When Ba₂Bi₃ in No. 47 is calculated with GGA-PBE, the ρ_calc is 7.33 g/cc, the atomisation energy per atom is 2.99 eV atom⁻¹ and the total density of states (TDOS) at EF is 0.55 per eV per atom. When AsClF₆ in No. 1 is calculated with r²SCAN+D4, the ΔHf is -1.8 eV atom⁻¹. We ran r²SCAN+rVV10 on Pb5Bi2O8 in P1 and found that its ΔHf is -1.2 eV atom⁻¹. When YCuS₂ in No. 62 is calculated with r²SCAN+D4, the net magnetic moment μ is 0.0 μB/atom. When Cs2KCoF6 in Fm-3m is calculated with r²SCAN+U (remark: the magnetic order is undecided), the site magnetic moment (max.) is 3.16 μB, the Js is 0.26 T and the magnetic energy difference ΔE = E_other − EFM (lowest-energy other order) is 0.0 meV per magnetic atom. We ran r²SCAN+rVV10 on K3SeS2 in P31m and found that its cell volume per atom is 31 Å³/atom. We ran r2SCAN meta-GGA on silver(I) nitrate in No. 176 and found that its ΔHf is -0.3 eV atom⁻¹. Experiment gives AgNO3 (Pbca) a formation enthalpy of -123.1 kJ/mol, or -0.2552 eV/atom (298 K). When AlNb₃O₆ in No. 193 is calculated with GGA-PBEsol, the ΔHf is -2.6 eV atom⁻¹. When Li₅SbO₅ in No. 12 is calculated with GGA-PBE, the ΔHf is -1.9 eV atom⁻¹. We ran r²SCAN+U on K2VBr4F2 in I4/mmm and found that its cell volume per atom is 27 Å³/atom. When silver bismuth selenide in No. 166 is calculated with r²SCAN+rVV10, the rigidity modulus is 20 GPa and the Young's modulus E is 54 GPa. We ran r²SCAN+U on CoMnO₂ in No. 166 and found that its site magnetic moment (max.) is 4.22 μB, its Js is 0.00 T and its magnetic energy difference ΔE = E_other − EFM (lowest-energy other order) is -64.6 meV per magnetic atom. When GaAl₂P₃ in No. 115 is calculated with r²SCANh, the cell volume per atom is 20 Å³/atom. We ran r²SCAN fit to orders on V₃OF₅ in No. 31 (transition: Curie) and found that its width of the magnon spectrum from mapping the energies of magnetic orders onto a spin model is 234 meV and its spin-wave stiffness constant from a fit to the energies of magnetic configurations is 12 meV Å². We ran r2SCAN meta-GGA on Ba₂Ti₂Ta₃O₉ in No. 123 and found that its cell volume per atom is 13 Å³/atom. We ran r2SCAN meta-GGA on NaCuTe in P4/nmm and found that its ΔHf is -0.6 eV atom⁻¹. We ran HSE06 hybrid DFT on NaAuS₂ in No. 12 and found that its ΔHf is -0.5 eV atom⁻¹. When UPtAs in No. 156 is calculated with r2SCAN meta-GGA, the ρ_calc is 13.45 g/cc, the energy relative to competing phases is -21 meV per atom, the atomisation energy per atom is 5.69 eV atom⁻¹ and the total density of states (TDOS) at EF is 0.77 per eV per atom. When Cs₂CrI₂Cl₄ in No. 139 is calculated with r²SCAN+U, the site magnetic moment (max.) is 2.81 μB, the Js is 0.08 T, the magnitude of the spin polarization at the Fermi level is 63 % and the magnetic energy difference ΔE = E_other − EFM (lowest-energy other order) is 5 meV per magnetic atom. We ran GGA-PBE on Rb2BeF4 in P-3m1 and found that its ρ_calc is 3.17 g/cc and its atomisation energy per atom is 4.44 eV atom⁻¹. We ran HSE06 hybrid DFT on stannous bromide in No. 60 and found that its calculated energy band gap is 2.6 eV. In experiments on SnBr2 (Pnma), the band gap is 3.4 eV (powder, 300 K, diffuse reflectance). We ran r2SCAN meta-GGA on ZrMnCu₂Be₂ in No. 65 and found that its site magnetic moment (max.) is 3.33 μB, its Js is 0.00 T, its magnitude of the spin polarization at the Fermi level is 0.0 % and its magnetic energy difference ΔE = E_other − EFM (lowest-energy other order) is -99.1 meV per magnetic atom. When RuReO₄ in No. 12 is calculated with r2SCAN meta-GGA, the site magnetic moment (max.) is 0.50 μB, the Js is 0.00 T, the magnitude of the spin polarization at the Fermi level is 0.0 % and the magnetic energy difference ΔE = E_other − EFM (lowest-energy other order) is -7.2 meV per magnetic atom. We ran r²SCAN+U on Ni2FeSbO6 in R3 and found that its cell volume per atom is 10 Å³/atom.